DFT results

AlInBAs₃ [No. 31] (on the lattice of InAlBP3) was studied in optB88-vdW, where its calculated E_gap equals 0.17 eV.

YAgCa₂ [No. 99] (on the lattice of Ca2MgY) was studied in r2SCAN, where its mean nearest-neighbor separation equals 3.343 Å and its mean distance d_avg of the 12 nearest atoms from the Ag site equals 3.422 Å.

Within PBEsol, rock salt cadmium(II) selenide is found to have a cell volume per atom of 22.4 Å^3/atom. Experimentally, CdSe (P63mc) has a volume of 28.05 Å³/atom (diffraction).

Within rVV10, CuC₄N₃ [No. 46] is found to have a cell volume per atom of 14.0 Å^3/atom.

Within LDA, HgMg₂STe₂ [No. 44] is found to have a cell volume per atom of 29.0 Å^3/atom.

InScTe₂ [No. 194] was studied in LDA (remark: without LO-TO splitting), where its highest Γ-point phonon frequency equals 256 cm⁻¹.

Within LDA, NbBaSbO₆ [No. 8] is found to have a ΔH_mix relative to BaNb₂O₆ (C2/m) and BaSb₂O₆ (C2/m) of 21.11 meV/atom.

ordered Cs₀.₅Rb₀.₅HBr₂ [No. 97] was studied in PBEsol, where its elastic stiffness coefficient c33 equals 15.36 GPa, its elastic stiffness coefficient c44 equals 4.85 GPa, its Poisson's ratio from the Hill-averaged bulk and shear moduli equals 0.300, its longitudinal sound speed in the polycrystalline material equals 2.291 km s⁻¹, its polycrystalline shear wave velocity equals 1.223 km s⁻¹ and its elastic-constant Debye temperature T_D equals 128.3 K.

Within N12, SnCoSi [No. 216] is found to have an electronic density of states near the Fermi level (within about 0.2 eV) of 0.469 states/eV per atom, a mean magnitude of the group velocity on the Fermi surface of 6.301 10⁵ m/s, a Hill-averaged shear modulus G_H of 42.54 GPa, a polycrystalline Young's modulus (Hill) of 116.1 GPa, an elastic stiffness coefficient c11 of 214.7 GPa and an elastic stiffness coefficient c12 of 107.8 GPa.

Within LDA, WNi2 [Cmcm] is found to have a cell volume per atom of 11.7 Å^3/atom.

Within RPA@r2SCAN, ordered FeSi₀.₅Ge₀.₅ [No. 123] is found to have a ΔH_mix relative to FeSi (Pm3̄m) and FeGe (Pm3̄m) of 21.95 meV/atom.

Within MS1, AuNbTaHf [No. 139] is found to have an electronic density of states near the Fermi level (within about 0.4 eV) of 0.824 states/eV per atom and a ΔH_mix relative to Ta₂NbAu (P4/mmm) and Hf₂NbAu (P4/mmm) of -7.449 meV/atom.